Simulation summary

[rev-vdW-DF2] ReTe2 (P-6m2) (remark: doubtful: two programs disagree under rev-vdW-DF2): formation energy = 0.23 eV/atom
[PET-OMat-S (machine-learned potential)] Ba2IrAuIn4 (Amm2): bulk modulus = 41 GPa
[r2SCAN meta-GGA] AuZn2Sn (P4/mmm): elastic stiffness coefficient c44 = -7.94 GPa
[DFT (PBEsol)] Ca4NiO6 (R-3c): formation energy = -2.49 eV/atom
[EV93] C16H6S6 (C2/c), at a pressure of 6 GPa: effective mass of electrons = 2.31 m0
[r2SCAN meta-GGA] In2Ga4AlSb7 (R3m): lattice parameter a = 4.430 Å, unit-cell parameter c = 76.00 Å, calculated density = 5.353 g/cm^3, average nearest-neighbour interatomic distance = 2.681 Å
[LAK] InAl2N2As (P3m1): N(E) within ~0.4 eV of E_F = 0.158 states/eV per atom
[DFT-LDA] SnVMoS6 (P3m1): computed band-gap energy = 0.00 eV
[RPA@r²SCAN] CO2 (P42/mnm), P41212 before optimization: formation energy = -1.38 eV/atom
[HSE06 hybrid DFT] LaCuAl4Ge2 (R-3m): volume = 19.9 Å³/atom
[PET-OMat-S+D3(BJ) (machine-learned potential)] As2S3 (Pnma): volume = 21.0 Å³/atom; vs experimental value: As2S3 (P21/c): volume = 23.14 Å³/atom (diffraction)
[DFT (PBEsol)] MgZnO2 (R-3m): lowest Γ-point phonon frequency excluding acoustic modes (imaginary reported as negative) = 164.4 cm^-1, direction-averaged optical dielectric constant = 4.030, long-wavelength refractive index n_∞ averaged over polarisation directions = 2.008, birefringence (n_e − n_o) = -0.018
[DFT (PBEsol)] Ta3Nb2W3 (Immm): volume = 16.7 Å³/atom
[OFR2] Cd4Te3S (Amm2): volume = 33.3 Å³/atom
[MACE-MPA-0 (machine-learned potential)] CsTmS2 (P63/mmc): formation energy = -1.84 eV/atom
[DFT (PBEsol)] TlCu2InCl6 (R-3), -0.75% [11-20] uniaxial strain: volume = 26.9 Å³/atom